Simulation summary

| formula | space group | case | method | remark | result | measured |
|---|---|---|---|---|---|---|
| Mg2Pt3O8 | R-3m | - | MACE-MPA-0 (machine-learned potential) | - | volume per atom 12.0 Å^3/atom | - |
| Pb5S2SeTe2 | I4mm | - | MACE-MPA-0 (machine-learned potential) | - | formation energy per atom -0.46 eV atom⁻¹ | - |
| Cr2SO6 | P42/mnm | - | r²SCAN | - | total magnetic moment per atom 0.00 μB per atom | - |
| Eu2ZrTiO6 | P4/mmm | - | PBEsol | - | volume per atom 12.9 Å^3/atom | - |
| Au2HgInSn | P-6m2 | - | PBE+D3(BJ) | - | N(E) within ~0.2 eV of EF 0.395 states/eV per atom | - |
| AsSbSTe2 | Cm | - | PBEsol | - | ρ 5.960 g/cc; mean NN distance 2.717 Å; unit cell dimension a 19.13 Å; lattice parameter b 4.035 Å; lattice constant c 7.055 Å; conventional-cell β 97.97 degrees | - |
| ordered InP0.5Sb0.5 | P3m1 | - | r²SCAN | - | ρ 5.234 g/cc; mean NN distance 2.644 Å; unit cell dimension a 4.404 Å; lattice constant c 21.67 Å; P-site bond length averaged over the 4 nearest neighbours 2.628 Å | - |
| CoAg3Cu2Sn6 | P-3m1 | - | MACE-MPA-0 (machine-learned potential) | - | volume per atom 21.1 Å^3/atom | - |
| SnF4 | I4/mmm | at 2 GPa | HSE06@PBE | - | calculated E_gap 5.61 eV | - |
| Sn4CdS5 | I-4m2 | - | vdW-DF-C09 | doubtful: it relaxed to a cell whose proportions differ from the given one's by over 8% | lowest Γ-point phonon frequency excluding acoustic modes (imaginary reported as negative) -71.39 cm⁻¹ | - |
| Y4As2Te3 | P-6m2 | - | PBEsol | - | volume per atom 30.2 Å^3/atom | - |
| ZnPtF6 | R-3 | -0.5% uniaxial strain along [11-20] | WC | - | volume per atom 12.2 Å^3/atom | unstrained ZnPtF6 (R-3): volume = 12.37 Å³/atom (diffraction) |